Simulation summary

InAl2Bi3 [I-4m2] by PBEsol => calculated density 6.498 g/cm3, average nearest-neighbor distance ⟨d_NN⟩ 2.781 Å, unit cell dimension a 4.586 Å, cell parameter along the c axis 19.33 Å, average of the 4 shortest interatomic distances from the Bi site 2.804 Å
ZrFe6Ge6 [P6/mmm] by PBE => calculated density 7.958 g/cm3, average nearest-neighbor distance ⟨d_NN⟩ 2.524 Å, unit cell dimension a 5.064 Å, cell parameter along the c axis 8.098 Å, average of the 20 shortest interatomic distances from the Zr site 3.097 Å; vs experiment: a = 5.065, c = 8.057 Å (powder X-ray diffraction)
ZnNiO2 [R-3m] by PBEsol => calculated density 6.946 g/cm3, average nearest-neighbor distance ⟨d_NN⟩ 2.096 Å, unit cell dimension a 2.984 Å, cell parameter along the c axis 14.52 Å, average of the 6 shortest interatomic distances from the Zn site 2.124 Å
ordered Ga0.5Al0.5P [P-4m2] by PBEsol => calculated density 3.247 g/cm3, average nearest-neighbor distance ⟨d_NN⟩ 2.361 Å, unit cell dimension a 3.860 Å, cell parameter along the c axis 10.89 Å, average of the 4 shortest interatomic distances from the P site 2.362 Å
KYTi2O6 [I-42m] by PBEsol => calculated density 4.702 g/cm3, average nearest-neighbor distance ⟨d_NN⟩ 2.056 Å, unit cell dimension a 5.356 Å, cell parameter along the c axis 7.874 Å, average of the 6 shortest interatomic distances from the Ti site 1.959 Å
Ga3Al3As5P [P3m1] by PBE => calculated density 4.154 g/cm3, average nearest-neighbor distance ⟨d_NN⟩ 2.456 Å, unit cell dimension a 4.021 Å, cell parameter along the c axis 19.86 Å, average of the 4 shortest interatomic distances from the As site 2.477 Å
Ru2PtNiAl4 [P4/mmm] by PBEsol => calculated density 8.948 g/cm3, average nearest-neighbor distance ⟨d_NN⟩ 2.557 Å, unit cell dimension a 3.009 Å, cell parameter along the c axis 11.56 Å, average of the 8 shortest interatomic distances from the Ru site 2.545 Å
Ni5Hg4Ga [P4/m] by PBE => calculated density 12.77 g/cm3, average nearest-neighbor distance ⟨d_NN⟩ 2.595 Å, unit cell dimension a 7.115 Å, cell parameter along the c axis 2.995 Å, average of the 14 shortest interatomic distances from the Hg site 2.918 Å
wurtzite GaSb [P63mc], started as Cmc21 by PBEsol => calculated density 5.574 g/cm3, average nearest-neighbor distance ⟨d_NN⟩ 2.643 Å, unit cell dimension a 4.308 Å, cell parameter along the c axis 7.098 Å, smallest separation between any gallium atom and another atom 2.643 Å; vs experiment: GaSb (cubic, F-43m): density = 5.61 g/cm³
delafossite CuRhO2 [R-3m] by PBE => calculated density 6.826 g/cm3, average nearest-neighbor distance ⟨d_NN⟩ 1.906 Å, unit cell dimension a 3.122 Å, cell parameter along the c axis 17.15 Å, average of the 6 shortest interatomic distances from the Rh site 2.065 Å; vs experiment: a = 3.08, c = 17.09 Å
PNbS4 [I-4] by PBEsol => calculated density 2.864 g/cm3, average nearest-neighbor distance ⟨d_NN⟩ 2.162 Å, unit cell dimension a 5.555 Å, cell parameter along the c axis 9.475 Å, average of the 4 shortest interatomic distances from the P site 2.131 Å
ordered In0.5Ga0.5P [P3m1] by LDA => calculated density 4.611 g/cm3, average nearest-neighbor distance ⟨d_NN⟩ 2.392 Å, unit cell dimension a 3.969 Å, cell parameter along the c axis 19.52 Å, average of the 4 shortest interatomic distances from the P site 2.435 Å
NiRhAl2 [P4/mmm] by PBEsol => calculated density 7.169 g/cm3, average nearest-neighbor distance ⟨d_NN⟩ 2.514 Å, unit cell dimension a 2.931 Å, cell parameter along the c axis 5.813 Å, average of the 14 shortest interatomic distances from the Rh site 2.720 Å
AlB2-type tantalum diboride [P6/mmm] by r²SCAN => calculated density 12.26 g/cm3, average nearest-neighbor distance ⟨d_NN⟩ 2.002 Å, unit cell dimension a 3.091 Å, cell parameter along the c axis 3.314 Å, average of the 12 shortest interatomic distances from the Ta site 2.435 Å; vs experiment: density = 12.5 g/cm³, a = 3.08, c = 3.27 Å (AlB2 type)
Li4SrTe2Br2 [P4/mmm] by PBE => calculated density 3.252 g/cm3, average nearest-neighbor distance ⟨d_NN⟩ 2.804 Å, unit cell dimension a 4.695 Å, cell parameter along the c axis 12.29 Å, average of the 4 shortest interatomic distances from the Te site 2.628 Å
BAlN2 [P-4m2] by PBEsol => calculated density 3.389 g/cm3, average nearest-neighbor distance ⟨d_NN⟩ 1.693 Å, unit cell dimension a 2.796 Å, cell parameter along the c axis 4.126 Å, average of the 4 shortest interatomic distances from the B site 1.643 Å
InB5N4P2 [Cm] by rev-vdW-DF2 => calculated density 3.240 g/cm3, average nearest-neighbor distance ⟨d_NN⟩ 1.588 Å, unit cell dimension a 14.22 Å, b-axis length 2.849 Å, cell parameter along the c axis 8.428 Å, β (conventional cell) 120.6 deg
Mg2SSe [R-3m] by PBE => calculated density 3.434 g/cm3, average nearest-neighbor distance ⟨d_NN⟩ 2.665 Å, unit cell dimension a 3.793 Å, cell parameter along the c axis 18.59 Å, average of the 6 shortest interatomic distances from the Mg site 2.683 Å
W2SO9 [Cmmm] by PBE => calculated density 5.613 g/cm3, average nearest-neighbor distance ⟨d_NN⟩ 1.779 Å, unit cell dimension a 7.288 Å, b-axis length 11.71 Å, cell parameter along the c axis 3.769 Å, average of the 6 shortest interatomic distances from the S site 1.707 Å
TaVO5 [Cmmm] by r²SCAN => calculated density 4.329 g/cm3, average nearest-neighbor distance ⟨d_NN⟩ 1.827 Å, unit cell dimension a 7.278 Å, b-axis length 9.161 Å, cell parameter along the c axis 7.177 Å, average of the 5 shortest interatomic distances from the V site 1.827 Å
ordered Sr0.5Ca0.5SnO3 [P4/mmm] by PBEsol => calculated density 5.803 g/cm3, average nearest-neighbor distance ⟨d_NN⟩ 2.186 Å, unit cell dimension a 5.715 Å, cell parameter along the c axis 4.040 Å, average of the 6 shortest interatomic distances from the Sn site 2.020 Å
NiAs-type aluminum monophosphide by PBEsol => calculated density 3.027 g/cm3, average nearest-neighbor distance ⟨d_NN⟩ 2.514 Å, unit cell dimension a 3.571 Å, cell parameter along the c axis 5.759 Å, smallest separation between any aluminum atom and another atom 2.514 Å; vs experiment: AlP (F-43m): density = 2.42 g/cm³
wurtzite cadmium(II) selenide [P63mc] by PBEsol => calculated density 5.627 g/cm3, average nearest-neighbor distance ⟨d_NN⟩ 2.636 Å, unit cell dimension a 4.307 Å, cell parameter along the c axis 7.030 Å, average of the 4 shortest interatomic distances from the Cd site 2.637 Å; vs experiment: density = 5.66 g/cm³, a = 4.3, c = 7.02 Å (hexagonal, single crystal)
HfTaC2 [C2/m], C2/m order by r²SCAN => calculated density 13.59 g/cm3, average nearest-neighbor distance ⟨d_NN⟩ 2.254 Å, unit cell dimension a 10.16 Å, b-axis length 4.537 Å, cell parameter along the c axis 6.431 Å, β (conventional cell) 108.5 deg; vs experiment: Ta0.5Hf0.5C (alloy, rock salt, Fm-3m): density = 13.6 g/cm³ (X-ray diffraction)